Calculated properties

[GGA-PBEsol] YTi2Rh3 (P4/mmm): volume = 16.0 Å³ per atom
[r2SCAN+D3(BJ)] YCu2Bi2Te2O4 (I4/mmm), neutral Bi vacancy, 33-atom cell: mean outward shift of the defect site's first shell of neighbours = 0.114 Å, largest shift of a host atom = 0.197 Å
[GGA-PBEsol] YZnGa3(1 0 0) slab (I4mm), slab thickness = 8.3 Å: density of states within about 0.2 eV of the Fermi level = 0.320 states/eV per atom
[PBEsol+DMFT] Mn2Ni4Zn3 (C2/m), (001) surface, 7.4 Å film: largest lasting moment of a d shell in the paramagnet = 3.297 μB, largest instantaneous moment of a d shell = 3.477 μB
[HSE] Cs2IrCl4Br2(1 0 0) slab (I4/mmm), slab thickness = 11.1 Å: ionization potential = 7.09 eV
[DFT-LDA] ScHf2NbO8 (I-4), neutral Hf vacancy (V_{Hf}) (4-fold site), 24 atoms/cell: net spin moment of the cell = 4 μB, largest spin moment on one atom = 0.724 μB
[B3LYP] BiSb3SeTe5 (Pm) (remark: doubtful: it includes the strain energy of another functional's geometry): energy of mixing from Sb4SeTe5 and Bi4SeTe5 in the P2/m structure = 2.018 meV/atom
[GGA-PBEsol] perovskite SrHfS3 (Pnma), (100) surface, 3.5 Å film: ionization potential = 5.16 eV
[mBEEF] ScMoO4F (C2/m), neutral F interstitial, 28-atom cell: net spin moment of the cell = 1 μB, largest spin moment on one atom = 0.235 μB
[r2SCAN+rVV10] Ni6In2N(1 1 1) slab (Fm-3m), slab thickness = 17.3 Å: density of states within about 0.2 eV of the Fermi level = 0.668 states/eV per atom
[HSE] FrKAu4P2 (I-4m2), neutral P interstitial, 32-atom cell: calculated widest gap near the Fermi level = 0.523 eV, calculated gap between filled and empty levels = 0.000 eV
[GW (G₀W₀@PBEsol)] LiSb3O8 (P21/c), neutral interstitial O (O_{i}), 48 atoms/cell: calculated widest gap near the Fermi level = 2.761 eV, calculated gap between filled and empty levels = 2.761 eV
[HSE] Sc7Co2S2 (Imm2), (010) surface, 13.5 Å film: calculated band gap = 0.00 eV
[HSE] Cs2HfBrI5 (I4mm), Rb replacing Cs (Rb_{Cs}), 1/8 substitution: calculated widest gap near the Fermi level = 3.094 eV, calculated gap between filled and empty levels = 3.094 eV
[HSE] AgGaTe2 (silver gallium telluride) (P21/c): volume = 30.5 Å³ per atom [measured: AgGaTe2 (I-42d): volume 29.51 Å³/atom (diffraction)]
[DFT-LDA] TaWAu(1 0 0) slab (P4/nmm), slab thickness = 8.2 Å: work function = 4.56 eV
[HSE] Y3PdAl5 (P31m), neutral Pd antisite on the Y site (Pd_{Y}), 27-atom host supercell, chemical potentials taken from the elemental phases (remark: doubtful: it includes the strain energy of another functional's geometry): defect formation energy = 1.69 eV
[PET-OMat-S (machine-learned potential)] Ta5WMo6 (Immm) (remark: without LO-TO splitting): top optical phonon = 235 cm⁻¹
[MACE-MPA-0 (machine-learned potential)] Pt3Ni4 (Immm): lowest optical phonon at the zone centre (negative if imaginary) = 61.32 cm⁻¹
[r2SCAN+SOC] Mg3LaY2Ir3(0 1 0) slab (Amm2), slab thickness = 6.3 Å (remark: doubtful: it includes the strain energy of another functional's geometry): surface energy = 1.37 J/m²
[MS0] Hf3Zr2VN6 (P4mm), neutral Hf vacancy (site 3 of 3), 48-atom cell (remark: not the ground state): density of states within about 0.4 eV of the Fermi level = 0.284 states/eV per atom, spin polarisation near the Fermi level = 21.84 %, largest spin moment on one atom = 2.125 μB
[HSE] AgCuAl2Te4(1 0 0) slab (I-42m), slab thickness = 6.1 Å: electron affinity = 4.20 eV
[r²SCAN] KGaCr2O8 (C2/m): lattice constant a = 8.527 Å, lattice constant b = 5.441 Å, lattice constant c = 7.676 Å
[r2SCAN+D3(BJ)-ATM] Mg2Cd2S3Se(0 1 0) slab (Cm), slab thickness = 8.2 Å: surface energy = 0.58 J/m²